Simulation summary

crystal	symmetry	case	expt.	theory	remark	result
bismuthinite (Bi<sub>2</sub>S<sub>3</sub>)	-	-	-	PBE+D3	the highest polar mode's	TO phonon frequency at Γ 291 1/cm
vanadium molybdenum oxide (VMoO<sub>5</sub>)	P4/n	using the Hubbard-U-corrected r2SCAN-rVV10 structure	band gap = 1.6 eV (photoacoustic spectroscopy)	B3LYP	-	theoretical electronic band gap 3.30 eV
NaInTe2	I4/mcm	on the r2SCAN+rVV10 structure	-	r2SCANh	-	theoretical min. direct gap 1.62 eV
rock-salt HfN	Fm-3m	-	a = 4.525 Å	rVV10	-	cell parameter a 4.581 Å